First-principles data

When Pd8SbP2 in C2/m (+1.5% biaxial strain in the (100) plane) is calculated with PBEsol, the V/N is 15.2 Å3/atom.
When NbRu2Mg in Fm-3m, #225 is calculated with r2SCAN-L, the V/N is 15.3 Å3/atom.
When CrV3P4 in Pm is calculated with HSEsol, the V/N is 12.3 Å3/atom.
When MgLu3Rh3Cu2 in Amm2, #38 ((001)-plane biaxial strain: -1.6%) is calculated with PET-OMat-S (machine-learned potential), the V/N is 17.9 Å3/atom.
We ran PET-MAD-S 1.6 (machine-learned potential) on PtAu4Zn4 in I4/mmm, #139 and found that its V/N is 15.7 Å3/atom.
We ran PBEsol on Tl2WBr6 in Fm-3m, #225 ((111)-plane biaxial strain: -3%) and found that its V/N is 27.8 Å3/atom.
When Al4SiC4 in P63mc (+2% uniaxial strain along [0001]) is calculated with SevenNet-l3i5 (machine-learned potential), the V/N is 11.6 Å3/atom. Measurements on unstrained Al4SiC4 (P63mc) find a volume of 11.20 Å³/atom (298 K, diffraction).
When Ag3InGa2Se6 in C2/m, #12 is calculated with PET-MAD-S 1.6 (machine-learned potential), the V/N is 21.0 Å3/atom.
We ran MACE-MPA-0 (machine-learned potential) on SmHO2 in P21/m and found that its V/N is 12.3 Å3/atom.
We ran r2SCAN on Nb3Co in P4/mmm, #123 and found that its V/N is 16.2 Å3/atom.
We ran PBEsol on SrCu2O3 in Pmmn, #59 (under an applied pressure of 5 GPa) and found that its V/N is 12.4 Å3/atom.
We ran r2SCAN on Ba3ZnSe4 in R-3c, #167 and found that its V/N is 32.8 Å3/atom.
When ZrSnPt2S8 in C2/m, #12 is calculated with PBEsol, the V/N is 21.1 Å3/atom.
We ran PBEsol on Ni6CoSi7 in P4/mmm, #123 ((100)-plane biaxial strain: -1.5%) and found that its V/N is 10.9 Å3/atom.
We ran PET-OMat-S (machine-learned potential) on NaAgTlAlS4 in I-4, #82 and found that its V/N is 25.0 Å3/atom.
We ran PET-OMat-S (machine-learned potential) on TiNi3Au2 in Cmmm, #65 and found that its V/N is 13.7 Å3/atom.